Calculated properties

Q: What does r2SCAN+D3(BJ)-ATM give for BaLa$_2$ZnO$_5$ (No. 140)?
A: The formation enthalpy is -3.1 eV atom⁻¹.

Task: estimate the DFT (PBEsol) result for Hf$_2$TiSiC$_4$ (No. 156) (under an applied pressure of 8 GPa).
Answer: cell volume per atom 13 Å3/atom

Q: What does DFT (r2SCAN) give for CuHg2InTe4 (Cm) (+3.6% biaxial strain in the (010) plane, other dimensions held)?
A: The mean distance to the closest neighbouring atom is 2.773 Å, the minimum first-shell distance around Hg is 2.835 Å and the longest Hg bond length in the first coordination shell is 2.969 Å.

When Sr3Ti2O7 (I4/mmm) is measured, the band gap is 3.22 eV (powder, photoelectrochemical photocurrent spectrum).
Q: What does hybrid DFT (HSE06) give for Ruddlesden–Popper Sr3Ti2O7 (I4/mmm)?
A: The calculated bandgap energy is 3.4 eV.

Task: estimate the PET-OMat-S (machine-learned potential) result for MoSi2-type Ti$_2$Pd (No. 139).
Answer: lowest zone-center optical phonon frequency (negative if imaginary) 149.0 cm-1

Q: What does DFT (PBEsol) give for La$_3$In$_2$Al (No. 164)?
A: The cell volume per atom is 29 Å3/atom.

Q: What does DFT (PBEsol) give for Zr$_3$Ti$_3$Sn$_2$Si (No. 189)?
A: The formation enthalpy is -0.7 eV atom⁻¹.

Task: estimate the SG4 result for TiVC (R-3m).
Answer: cell volume per atom 12 Å3/atom

Q: What does optB88-vdW give for BaRh$_2$As (No. 166)?
A: The formation enthalpy is -0.6 eV atom⁻¹.

Q: What does DFT (r2SCAN) give for L10 MnPd (+0.5% (001) biaxial strain)?
A: The net magnetic moment μ is 0.0 μB/atom.

Task: estimate the DFT (r2SCAN) result for LiTiRhPb (No. 216).
Answer: lattice constant a 6.356 Å, crystallographic density D$_x$ 9.438 g/cm^3, mean distance to the closest neighbouring atom 2.752 Å, minimum first-shell distance around Ti 2.752 Å and longest Ti bond length in the first coordination shell 2.752 Å

Task: estimate the PET-OMat-S+D3(BJ) (machine-learned potential) result for MgVAsO2F8 (Cm).
Answer: Hill shear modulus 13.00 GPa, E$_{Hill}$ 33.64 GPa and polycrystalline Poisson's ratio ν (Hill average) 0.294